Computed values

With MACE-MPA-0 (machine-learned potential), we obtain for Ni₆PtMn (space group #123) an elastic modulus C44 of 122.9 GPa, an isotropic Poisson ratio (VRH) of 0.297, a longitudinal sound speed in the polycrystalline material of 5.490 km s⁻¹, a S-wave velocity of the polycrystalline material of 2.951 km s⁻¹ and a Debye characteristic temperature from elastic data of 430.7 K.

Calculations on Ga3AsSb2 (space group P3m1) with PET-OMAD-S (machine-learned potential) yield an elastic modulus C44 of 24.56 GPa, an isotropic Poisson ratio (VRH) of 0.263, a Vickers hardness HV from an empirical formula of 4.435 GPa, a longitudinal sound speed in the polycrystalline material of 4.072 km s⁻¹, a S-wave velocity of the polycrystalline material of 2.311 km s⁻¹ and a Debye characteristic temperature from elastic data of 256.4 K.

With DFT (LDA), we obtain for SnZnPAs (space group #156) an elastic modulus C44 of 23.31 GPa.

In experiments on Pt (Fm-3m), the C44 is 77 GPa (extrapolated to 0 K). With rSCAN, we obtain for Pt an elastic modulus C44 of 55.30 GPa.

With PET-MAD-S 1.6 (machine-learned potential), we obtain for TaTi₂C₂Si (space group #186) an elastic modulus C44 of 146.2 GPa.

With MACE-MPA-0 (machine-learned potential), we obtain for AgGaO2 (space group I-42d) an elastic modulus C44 of 13.58 GPa and an isotropic Poisson ratio (VRH) of 0.430.

Calculations on GaAlCu₂Se₄ (space group #164) with SevenNet-0 (machine-learned potential) yield an elastic modulus C44 of 7.27 GPa.

Calculations on Sn₆C₅Ge (space group #156) with SevenNet-0 (machine-learned potential) yield an elastic modulus C44 of 36.08 GPa.

Calculations on AlHf₄N₃ (space group #194) with MACE-MPA-0 (machine-learned potential) yield an elastic modulus C44 of 131.0 GPa.

Calculations on HgGeO₃ (space group #155) with SevenNet-l3i5 (machine-learned potential) yield an elastic modulus C44 of 26.52 GPa, an isotropic Poisson ratio (VRH) of 0.418, a longitudinal sound speed in the polycrystalline material of 4.460 km s⁻¹, a S-wave velocity of the polycrystalline material of 1.676 km s⁻¹ and a Debye characteristic temperature from elastic data of 245.7 K.

Calculations on Al₂NP (space group #156) with SevenNet-l3i5 (machine-learned potential) yield an elastic modulus C44 of 31.34 GPa.

With SevenNet-l3i5 (machine-learned potential), we obtain for ZrMoCN (space group P3m1) an elastic modulus C44 of 94.71 GPa.

Calculations on Sn₃S₂Se (space group #164) (on the lattice of Pb3S2Se) with DFT-r2SCAN yield an elastic modulus C44 of 34.83 GPa, an isotropic Poisson ratio (VRH) of 0.215, a longitudinal sound speed in the polycrystalline material of 3.900 km s⁻¹, a S-wave velocity of the polycrystalline material of 2.348 km s⁻¹ and a Debye characteristic temperature from elastic data of 255.9 K.

With MACE-MPA-0 (machine-learned potential), we obtain for Al₃Pd₂La (space group #191) an elastic modulus C44 of 54.52 GPa, an isotropic Poisson ratio (VRH) of 0.281, a longitudinal sound speed in the polycrystalline material of 4.950 km s⁻¹, a S-wave velocity of the polycrystalline material of 2.731 km s⁻¹ and a Debye characteristic temperature from elastic data of 339.3 K.

With PET-MAD-S 1.6 (machine-learned potential), we obtain for PdPtSbNa (space group #156) an elastic modulus C44 of 29.37 GPa and an isotropic Poisson ratio (VRH) of 0.407.

With MACE-MPA-0 (machine-learned potential), we obtain for VNiSi4 (space group R-3m) an elastic modulus C44 of 86.82 GPa.

Calculations on NbTaN₂ (space group #187) with PET-OMAD-S (machine-learned potential) yield an elastic modulus C44 of 184.3 GPa, an isotropic Poisson ratio (VRH) of 0.239, a longitudinal sound speed in the polycrystalline material of 6.926 km s⁻¹, a S-wave velocity of the polycrystalline material of 4.057 km s⁻¹ and a Debye characteristic temperature from elastic data of 608.5 K.

With MACE-MPA-0 (machine-learned potential), we obtain for NiIrCoSi₆ (space group #156) an elastic modulus C44 of 47.03 GPa, an isotropic Poisson ratio (VRH) of 0.383, a longitudinal sound speed in the polycrystalline material of 6.089 km s⁻¹, a S-wave velocity of the polycrystalline material of 2.654 km s⁻¹ and a Debye characteristic temperature from elastic data of 370.3 K.

With PET-OMAD-S (machine-learned potential), we obtain for In₂BPSb₂ (space group #156) an elastic modulus C44 of 23.38 GPa, an isotropic Poisson ratio (VRH) of 0.313, a Vickers hardness HV from an empirical formula of 3.798 GPa, a longitudinal sound speed in the polycrystalline material of 4.065 km s⁻¹, a S-wave velocity of the polycrystalline material of 2.121 km s⁻¹ and a Debye characteristic temperature from elastic data of 240.1 K.

Calculations on InBAsSb (space group #160) with PBE+D3(BJ) yield an elastic modulus C44 of 33.19 GPa, an isotropic Poisson ratio (VRH) of 0.257, a Vickers hardness HV from an empirical formula of 6.067 GPa, a longitudinal sound speed in the polycrystalline material of 4.625 km s⁻¹, a S-wave velocity of the polycrystalline material of 2.643 km s⁻¹ and a Debye characteristic temperature from elastic data of 306.3 K.

Calculations on In₃PAsSb (space group #156) with PET-OMat-S (machine-learned potential) yield an elastic modulus C44 of 19.03 GPa.

Measurements on AlP (F-43m) find a Debye temperature of 687 K (300 K). Measurements on AlP (zincblende, F-43m) find a Vickers hardness of 9.4 GPa. Calculations on wurtzite AlP with GFN1-xTB (tight binding) yield an elastic modulus C44 of 30.42 GPa, an isotropic Poisson ratio (VRH) of 0.271, a Vickers hardness HV from an empirical formula of 5.563 GPa, a longitudinal sound speed in the polycrystalline material of 7.236 km s⁻¹, a S-wave velocity of the polycrystalline material of 4.058 km s⁻¹ and a Debye characteristic temperature from elastic data of 483.5 K.

As measured, Ru (A3, P63/mmc) has a Debye temperature of 580 K. As measured, Ru (hcp, P63/mmc) has a Poisson's ratio of 0.251, a longitudinal speed of sound of 6530 m/s (293 K) and a transverse speed of sound of 3740 m/s, or 3.74 km/s. Calculations on Ru (space group Fm-3m) with DFT-r2SCAN yield an elastic modulus C44 of 264.3 GPa, an isotropic Poisson ratio (VRH) of 0.250, a longitudinal sound speed in the polycrystalline material of 6.954 km s⁻¹, a S-wave velocity of the polycrystalline material of 4.014 km s⁻¹ and a Debye characteristic temperature from elastic data of 556.4 K.

With Tersoff (force field), we obtain for SiGe (space group #146) (remark: doubtful: it relaxed to a cell whose proportions differ from the given one's by over 8%) an elastic modulus C44 of 35.99 GPa, an isotropic Poisson ratio (VRH) of 0.280, a Vickers hardness HV from an empirical formula of 6.946 GPa, a longitudinal sound speed in the polycrystalline material of 5.890 km s⁻¹, a S-wave velocity of the polycrystalline material of 3.257 km s⁻¹ and a Debye characteristic temperature from elastic data of 402.9 K.